First-principles data

ThPb (R-3m)
functional: r²SCAN
volume: 30 Å³/atom
experimental value: ThPb (I41/amd): volume = 29.15 Å³/atom (diffraction)

TaNbO4 (P-421m)
functional: PBE
formation energy: -2.6 eV/atom

PbCdI4 (P4/mmm)
functional: TPSS
remark: doubtful: the gap is so narrow that the bands may be inverted
electron effective mass: 0.36 m_e

In2Ga5P7 (R3m), -0.75% equibiaxial strain in (0001)
functional: PET-OMat-S (machine-learned potential)
volume: 22 Å³/atom